Simulation summary

HSE06+D3 predicts that Tl2Se (P31m) has a formation energy of -0.4 eV/atom. In experiments on Tl2Se (phase not stated), the formation enthalpy is -94.1 kJ/mol (298.15 K). r²SCAN+rVV10 predicts that zinc blende BeO has an atomic volume of 7 A^3/atom. As measured, BeO (P63mc) has a volume of 6.90 Å³/atom (diffraction). r²SCAN+U gives a NiCuLa2O5(001) slab (C2/c, No. 15) (remark: may be polar) a surface energy of 1.1 J/m2. r²SCAN predicts that UZnCaO5 (P21/m, No. 11) has an atomic volume of 12 A^3/atom. GGA-PBEsol gives an In5Cu3La4(11-21) slab (P-6m2, No. 187) a surface energy of 0.9 J/m2. r²SCAN predicts that Ge3MoN4 (P-1) has a net magnetization of 0.0 Bohr magnetons per atom. r²SCAN+rVV10 gives CsAlSn4S10 (P-1) a ρ_calc of 3.84 g cm⁻³, a formation energy ΔEcp relative to the most competing phases of 12 meV atom⁻¹ and an atomization energy per atom of 3.84 eV/atom. r²SCAN gives Fe2BaGeSe6 (P4/mbm, No. 127) a computed band gap Eg of 0.8 eV. r²SCAN+rVV10 gives Co3Ag3Sb4 (P3) a formation energy of 0.0 eV/atom. r²SCAN gives CdMgO2 (I41/amd, No. 141) a bulk modulus B0 of 155 GPa. r²SCAN predicts that a NiCoB(111) slab (P4/mbm, No. 127) has a surface energy of 2.7 J/m2. r²SCAN gives the (114) surface of Mn4Rh2Cu2N (I4/mmm) a WF of 4.7 eV. r²SCAN predicts that Cu2K3Cl9 (C2/c, No. 15) has a maximum on-site magnetic moment of 0.79 Bohr magnetons, a magnetic polarization J of 0.00 T and an E(lowest non-FM order) − E(FM) of -33 meV per magnetic atom. r²SCAN gives HgSc2S4 (Fd-3m) an atomic volume of 22 A^3/atom. r²SCAN+U+rVV10 predicts that Ge3MoO6 (P-1) has an atomic volume of 15 A^3/atom. r²SCAN predicts that Ga3ScO6 (P21/m, No. 11) has a ρ_calc of 5.23 g cm⁻³ and a formation energy ΔEcp relative to the most competing phases of 7 meV atom⁻¹.